Computed values

| crystal | space group | system | functional | calculated bandgap energy [eV] | measured |
|---|---|---|---|---|---|
| HfTiVTa2C5 | Pm | +2.4% biaxial strain in the (001) plane, other dimensions held | DFT-HSE06 | 0.00 | - |
| MnFe8Ni3 | Pmmm | at 10 GPa | PBEsol+SOC | 0.00 | - |
| Ti2CoGe2 | C2/m | at 15 GPa | DFT-HSE06 | 0.00 | - |
| CaPtSe3 | P63/mmc | - | DFT (LDA) | 0.00 | - |
| Ag2AsF8 | C2/m | on the lattice of Ag2SbF8 | DFT (LDA) | 0.00 | - |
| aluminum monoselenide (AlSe) | Fm-3m | - | DFT-r2SCAN | 0.00 | - |
| hafnium disulfide (HfS2) | P-6m2 | - | evGW@r2SCAN | 1.54 | HfS2 (P-3m1): band gap 2.06 eV (20 K, transmittance and thermoreflectance) |
| CdGeZn2O4 | P2/m | - | WC | 0.56 | - |
| La2Pt8NiPd | P6/mmm | -1% biaxial strain in the (10-10) plane | DFT-HSE06 | 0.00 | - |
| ZrMoWO8 | Cm | - | DFT-HSE06 | 4.26 | - |
| BaMg2LaMn | P4/mmm | - | DFT (LDA) | 0.00 | - |
| indium antimonide (InSb) | Cmcm | +1% biaxial strain in the (010) plane | DFT-HSE06 | 0.00 | unstrained InSb (cubic, F-43m): band gap 0.18 eV (300 K) |
| RbNaAg2Se2 | C2/m | - | DFT-PBEsol | 1.83 | - |
| Sc3Fe2Ru6Ni | R-3m | on the lattice of Sc3Fe2Co6Ni | DFT-PBEsol | 0.00 | - |
| Rb2K2Cd2SnSi | Amm2 | - | DFT-HSE06 | 0.47 | - |
| NaFe2BiO6 | R3 | no spin | HLE17 | 0.00 | - |
| Cu2HgSiSe4 | Pmn21 | - | r2SCANh | 0.93 | - |
| Pt2Ni3B2 | C2/m | at 4.5 GPa | r2SCAN+rVV10 | 0.00 | - |
| Bi2LaGaO6 | R3 | - | DD-RSH-CAM | 4.68 | - |
| FePd8Cu2 | C2/m | +1% biaxial strain in the (001) plane | DFT-HSE06 | 0.00 | - |
| tetragonal strontium stannate | I4/mcm | +1.5% biaxial strain in the (001) plane | DFT-HSE06 | 3.22 | unstrained SrSnO3 (Pnma): optical gap 4.1 eV (roughly, an indirect gap, at an unstated temperature) |
| Sc5SeO4 | R-3m | - | r2SCAN+D3(BJ)-ATM | 0.00 | - |
| W3MoO12 | Pmm2 | - | HSE06@PBE | 1.99 | - |
| eta-AuSn4 | Ccce | +3.6% shear strain between [001] and [100] | DFT (LDA) | 0.00 | - |
| Hf2ZrTiSi4 | Pm | -3% uniaxial strain along [100] | revTPSS | 0.00 | - |
| Ni2AgCu5 | C2/m | -2% biaxial strain in the (010) plane | HISS | 0.00 | - |
| Cs2NaSbBr6 | Fm-3m | - | WC | 2.40 | - |
| Ti4CoCu8Al3 | P4/mmm | - | PBEsol+DMFT | 0.00 | - |
| CaPbZn2O2S2 | P3m1 | - | B3LYP | 3.77 | - |
| iodine trichloride (ICl3) | P-1 | - | r2SCANh | 2.70 | - |
| Co3RuNi4Si4 | P-1 | - | DFT-HSE06 | 0.00 | - |
| Cu2HgSnS2Se2 | P1 | at 4 GPa | optB86b-vdW+U | 0.00 | - |